Al3SbAs2 (#119); PBE+D3(BJ); transverse sound velocity v_t of the polycrystalline aggregate 3.012 km s⁻¹; Debye temperature Θ_D from the average sound velocity 342.3 K
BaCaMg4As4 (#10); PBEsol; transverse sound velocity v_t of the polycrystalline aggregate 3.023 km s⁻¹; Debye temperature Θ_D from the average sound velocity 341.2 K
tungsten disulfide (#205); LDA; transverse sound velocity v_t of the polycrystalline aggregate 2.689 km s⁻¹; Debye temperature Θ_D from the average sound velocity 354.7 K; vs experiment: WS2 (2M (monoclinic, 1T' layers), C2/m): Debye temperature = 206.7 K (powder, calorimetric, heat capacity)
CaFeO2 (P4/mmm), on the lattice of CaCuO2; PBEsol; transverse sound velocity v_t of the polycrystalline aggregate 4.164 km s⁻¹; Debye temperature Θ_D from the average sound velocity 607.5 K
LiTaTeO6 (#74); PBEsol; transverse sound velocity v_t of the polycrystalline aggregate 4.051 km s⁻¹; Debye temperature Θ_D from the average sound velocity 541.4 K
carbon (#206); PET-OMat-S (machine-learned potential); transverse sound velocity v_t of the polycrystalline aggregate 12.22 km s⁻¹; Debye temperature Θ_D from the average sound velocity 2223 K; vs experiment: C (diamond, Fd-3m): transverse speed of sound = 12300 m/s, Debye temperature = 2200 K (approximate)
wurtzite aluminum phosphide (#186); PBE; transverse sound velocity v_t of the polycrystalline aggregate 4.449 km s⁻¹; Debye temperature Θ_D from the average sound velocity 535.3 K; vs experiment: AlP (F-43m): Debye temperature = 687 K (300 K)
Al4PSb3 (#25); PBEsol; transverse sound velocity v_t of the polycrystalline aggregate 2.858 km s⁻¹; Debye temperature Θ_D from the average sound velocity 316.4 K